| compound | symmetry | functional | result | observed |
|---|---|---|---|---|
| NiTi2NbN5 | C2/m | r²SCAN | mass per unit volume 6.06 g cm⁻³; atomisation energy per atom 6.05 eV atom⁻¹; density of states at the Fermi energy 0.032 per eV per atom | - |
| K2Fe2VO5(PO4) | C2/m, #12 | r2SCAN+U | formation energy -2.2 eV atom⁻¹ | - |
| SrYSnSb3 | P-3m1, #164 | r2SCAN+rVV10 | V/N 32 Å³/atom | - |
| RuTaO5 | P-1 | r2SCAN+rVV10 | largest atomic magnetic moment 1.29 μB; μ_0M_s 0.00 T; energy change from FM to the most stable non-FM ordering -99 meV per magnetic atom | - |
| FeRhO3 | R-3, #148 | r2SCAN+U | V/N 10 Å³/atom | - |
| (001) La5As4H surface | I4/m, #87 | r²SCAN | WF 2.8 eV | - |
| ScTi3O6 | Ia-3, #206 | r²SCAN | V/N 11 Å³/atom | - |
| KBaNiIrO6 | C2/m, #12 | r²SCAN | calculated lowest direct bandgap 0.71 eV | - |
| SrCrCoPdP3 | P2/c, #13 | r²SCAN | mass per unit volume 5.57 g cm⁻³; energy relative to competing phases 80 meV/atom; atomisation energy per atom 4.18 eV atom⁻¹; density of states at the Fermi energy 0.40 per eV per atom | - |
| Ga2RuO6 | Pmc21 | r²SCAN | largest atomic magnetic moment 0.81 μB; μ_0M_s 0.00 T; energy change from FM to the most stable non-FM ordering -14 meV per magnetic atom | - |
| Rb2BeO2 | I4/mmm, #139 | r²SCAN | V/N 21 Å³/atom | - |
| Ag3GaSnO5 | P-1 | r2SCAN+rVV10 | formation energy -1.2 eV atom⁻¹ | - |
| NaNbO3 | I-42d, #122 | r²SCAN | V/N 14 Å³/atom | NaNbO3 (Pbcm): volume = 11.89 Å³/atom (diffraction) |
| Li4CoFeS4 | P1, #1 | r²SCAN | K0 50 GPa | - |
| HfTiMnNiSi2 | P21/m | r2SCAN+rVV10 | V/N 14 Å³/atom | - |
| Cr3CoGa2 | P4/mmm | BEEF-vdW | magnetization M 0.4 Bohr magnetons per atom | - |